Cr$_{5}$Ba$_{5}$O$_{14}$ [P$\bar{3}$m1, trigonal] by r2SCAN+U → largest site-resolved magnetic moment 2.33 μB, magnetization 0.00 T, ferromagnetic stabilization energy relative to the lowest competing magnetic order -77 meV per magnetic atom; vs expt.: ordered moment 0.9 μB (5-layer polytype, for Cr, 5 K, neutron powder diffraction)
RbLaS4 [P4/nbm], temperature: 900, bands: hse06, carriers: holes, doping: 19 by strained cells' stresses (r2SCAN) → longitudinal elastic modulus (AMSET input) 65 GPa
MgSrBaO$_{3}$ [C2/c, monoclinic], wavelength: 213, thickness: 1200, diameter: 40, bias: 3, gap: HSE06, bands: semilocal by a photodiode's simulation (drift-diffusion, with HSE06's gap and AMSET on r2SCAN's bands) → photodiode 3 dB bandwidth 6.80 GHz, QE at 213 nm 100 %, bandwidth-efficiency product (BEP) 6.80 GHz, saturation photocurrent density 1415.2 A/cm²
V$_{3}$Zr$_{3}$N [Fd$\bar{3}$m, cubic] by r2SCAN, for the best-conducting or the mean polarisation (remark: above a zero of ε1 at 1.44 eV that is too damped to count) → lowest plasmon energy (best-conducting or mean polarization) 17.37 eV